Calculated properties

PET-OMat-S (machine-learned potential) predicts that Mg1 Mo1 N2 (space group P6<sub>3</sub>/mmc, hexagonal) (at 4 GPa) has an average volume per atom of 9.6 Å³/atom. When Mg1 Mo1 N2 (P63/mmc) at ambient pressure is measured, the volume is 9.68 Å³/atom (298 K, diffraction).
r2SCAN gives Ba2 N1 (space group R-3m, rhombohedral) (-2.4% biaxial strain in the (0001) plane) an average volume per atom of 34.1 Å³/atom. Experiment gives unstrained Ba2 N1 (R-3m) a volume of 35.03 Å³/atom (293 K, diffraction).
rSCAN gives zinc-blende GaP (+1.5% biaxial strain in the (001) plane) an average volume per atom of 20.9 Å³/atom. In the lab, unstrained GaP (F-43m) shows a volume of 20.24 Å³/atom (diffraction).
PBEsol gives ordered Mg<sub>0.5</sub>Zn<sub>0.5</sub>O (space group P-6m2, hexagonal) (-1% uniaxial strain along [1-100]) an average volume per atom of 11.1 Å³/atom.
PBEsol gives Be2 Ca1 P2 (space group P-3m1, trigonal) an average volume per atom of 15.6 Å³/atom.
PET-OMAD-S (machine-learned potential) predicts that OsO2 (space group P42/mnm) (+3% biaxial strain in the (001) plane) has an average volume per atom of 10.9 Å³/atom. Experimentally, unstrained OsO2 (P42/mnm) has a volume of 10.75 Å³/atom (diffraction).
LDA gives antiperovskite MgCNi<sub>3</sub> (at 12 GPa) an average volume per atom of 9.9 Å³/atom.
PET-MAD-S 1.6 (machine-learned potential) predicts that B2 CoAl (+0.75% biaxial strain in the (111) plane) has an average volume per atom of 11.4 Å³/atom.
GFN1-xTB (tight binding) predicts that zinc-blende AlP (space group F-43m, cubic) (+3% biaxial strain in the (001) plane) has an average volume per atom of 22.1 Å³/atom.
PBEsol predicts that rock-salt NaBr (space group Fm-3m, cubic) has an average volume per atom of 25.9 Å³/atom. Experiment gives it a volume of 26.65 Å³/atom (305 K, diffraction).
PBEsol gives C3 Si2 Ta1 (space group I-4m2, tetragonal) an average volume per atom of 11.6 Å³/atom.
TPSS predicts that Be2 Mg1 N2 (space group P-3m1, trigonal) (+0.5% uniaxial strain along [0001]) has an average volume per atom of 7.7 Å³/atom. In the lab, unstrained Be2 Mg1 N2 (P-3m1) shows a volume of 7.70 Å³/atom (diffraction).